Simulation summary

We ran DFT-HSE06 on Sc2SbAsO6 (R3m) (+0.8% biaxial strain in the (10-10) plane) and found that its lattice constant c is 15.30 Å, its density is 4.279 g/cm³, its mean distance to the nearest neighbour is 1.923 Å, its shortest distance from Sb to its first shell of neighbours is 1.988 Å, its longest distance from Sb to its first shell of neighbours is 1.988 Å and its strain normal to the (10-10) plane is -0.634 %.

When TiMnCoSn (F-43m) is calculated with r²SCAN+rVV10, the energy of formation is -0.20 eV/atom.

When AgCa2Mg (Amm2) is calculated with SevenNet-l3i5 (machine-learned potential), the shear modulus (Hill average) is 8.97 GPa, the Young's modulus (Hill average) is 24.38 GPa, the Poisson's ratio (Hill average) is 0.359, the longitudinal speed of sound in a polycrystal is 3.705 km/s, the transverse speed of sound in a polycrystal is 1.738 km/s and the elastic Debye temperature is 188.1 K.

We ran DFT-r2SCAN on IO6PtRb (P312) (+1.6% equibiaxial strain in (11-20)) (remark: without LO-TO splitting) and found that its top optical phonon is 661 cm-1.

We ran CHGNet 0.3.0 (machine-learned potential) on Fe2P2O7 (C2/m) (remark: doubtful: it relaxed to a cell whose proportions differ from the given one's by over 8%) and found that its lowest optical phonon at the zone centre (negative if imaginary) is 94.82 cm⁻¹.

We ran DFT-r2SCAN on Cr2Ti (Fd-3m) (+1.5% equibiaxial strain in (001)) (remark: without LO-TO splitting) and found that its top optical phonon is 399 cm-1.

When CuIn3P2Se2 (P-4m2) is calculated with MACE-MPA-0 (machine-learned potential), the lowest optical phonon at the zone centre (negative if imaginary) is 48.08 cm⁻¹.

We ran r²SCAN+D4 on GaMgP (P4/nmm) and found that its volume is 19.1 Å³/atom.

When CSc3Si (Pm-3m) is calculated with TPSS, the calculated band gap is 0.00 eV.

We ran DFT-r2SCAN on GeSi5 (P3m1) (at p = 0.5 GPa) and found that its lattice constant a is 3.865 Å, its lattice constant c is 9.458 Å, its density is 2.892 g/cm³, its mean distance to the nearest neighbour is 2.356 Å, its shortest distance from Si to its first shell of neighbours is 2.345 Å and its longest distance from Si to its first shell of neighbours is 2.398 Å.

When Ca3Ge2O8Sr (Pm) is calculated with PBEsol+D3(BJ), the energy of formation is -2.65 eV/atom.

We ran PET-OMat-S (machine-learned potential) on AuGa4Ru2 (I4/mmm) and found that its elastic constant C11 is 134.7 GPa, its elastic constant C12 is 153.1 GPa, its elastic constant C13 is 98.79 GPa, its elastic constant C33 is 224.3 GPa and its elastic constant C44 is 55.03 GPa.

We ran DFT-HSE06 on As2B5InP4 (P3m1) (remark: doubtful: the cell is unstable against strain in DFT) and found that its elastic constant C11 is 282.5 GPa, its elastic constant C12 is 63.88 GPa, its elastic constant C13 is 7.52 GPa, its elastic constant C33 is 60.60 GPa and its elastic constant C44 is -8.48 GPa.

When In3Al2N5 (R3m) is calculated with DFT-HSE06, the energy of formation is -0.42 eV/atom.

We ran DFT-PBEsol on tetragonal YNbO4 (I41/a) (+0.8% biaxial strain in the (001) plane) and found that its energy relative to the unstrained cell is 1.618 meV/atom and its mean in-plane stress, positive in tension is 2.629 GPa.

We ran DFT-r2SCAN on cobalt distannide (I4/mcm) (uniaxial [100] strain of +2.4%) and found that its density of states within about 0.2 eV of the Fermi level is 0.440 states/eV per atom, its energy relative to the unstrained cell is 6.219 meV/atom and its uniaxial stress, positive in tension is 4.561 GPa.

When FeMoV2 (Fm-3m) is calculated with DFT-r2SCAN, the lowest optical phonon at the zone centre (negative if imaginary) is 231.8 cm⁻¹.

We ran DFT-r2SCAN on CdCsSb (P63/mmc) and found that its energy of formation is -0.53 eV/atom.

We ran vdW-DF on CInTa3 (Cmcm) (remark: doubtful: it includes the strain energy of another functional's geometry) and found that its energy of formation is -0.17 eV/atom.

When CGeV2 MAX phase (at p = 6 GPa) is calculated with DFT-r2SCAN, the density of states within about 0.2 eV of the Fermi level is 0.583 states/eV per atom.

When Ti2ZnSn (I4/mmm) is calculated with HSE12, the calculated band gap is 0.00 eV.

When Cd2Hg2ZnSe5 (R3m) (-1.2% biaxial strain in the (10-10) plane) is calculated with Stillinger-Weber (force field), the energy relative to the unstrained cell is 2.380 meV/atom and the mean in-plane stress, positive in tension is -1.206 GPa.

We ran DFT-r2SCAN on Cd2MnS3 (P63mc) (+1% equibiaxial strain in (11-20)) (remark: not the ground state) and found that its largest spin moment on one atom is 4.445 μB, its energy relative to the unstrained cell is 1.223 meV/atom and its mean in-plane stress, positive in tension is 0.816 GPa.

We ran SevenNet-0 (machine-learned potential) on Ti2MoCu (P4/mmm) and found that its volume is 15.2 Å³/atom.

When CoCuMg2Zn2 (C2/m) is calculated with DFT-HSE06 (remark: without LO-TO splitting), the top optical phonon is 304 cm-1.

We ran HISS on SrTiF6 (R-3m) (-2.25% biaxial strain in the (0001) plane) and found that its calculated smallest direct gap is 7.646 eV.

When BGaTi (P-6m2) is calculated with DFT-HSE06, the density of states within about 0.2 eV of the Fermi level is 0.104 states/eV per atom, the shear modulus (Hill average) is 104.6 GPa, the Young's modulus (Hill average) is 260.8 GPa, the elastic constant C11 is 331.6 GPa, the elastic constant C12 is 174.7 GPa and the elastic constant C13 is 74.43 GPa.

When Bi4Cd3ZnZr4 (I4mm) is calculated with rev-vdW-DF2 (remark: doubtful: it includes the strain energy of another functional's geometry), the energy of formation is -0.27 eV/atom.

We ran DFT-r2SCAN on As2O6Sr (P-31m) and found that its highest zone-centre vibration of the computed cell is 755.7 cm⁻¹.

We ran DFT-PBEsol on tetragonal PbTiO3 (P4mm) (+0.75% uniaxial strain along [110]) and found that its volume is 12.6 Å³/atom. As measured, unstrained PbTiO3 (P4mm) has a volume of 12.62 Å³/atom (298 K, diffraction).

When Co8Pd (I4/mmm) is calculated with DFT-PBEsol, the density of states within about 0.2 eV of the Fermi level is 1.033 states/eV per atom, the spin polarisation near the Fermi level is -70.67 %, the shear modulus (Hill average) is 110.5 GPa, the Young's modulus (Hill average) is 286.0 GPa, the elastic constant C11 is 406.3 GPa and the elastic constant C12 is 102.3 GPa.

We ran DSH on AlPSe3Te (P1) and found that its calculated smallest direct gap is 2.222 eV.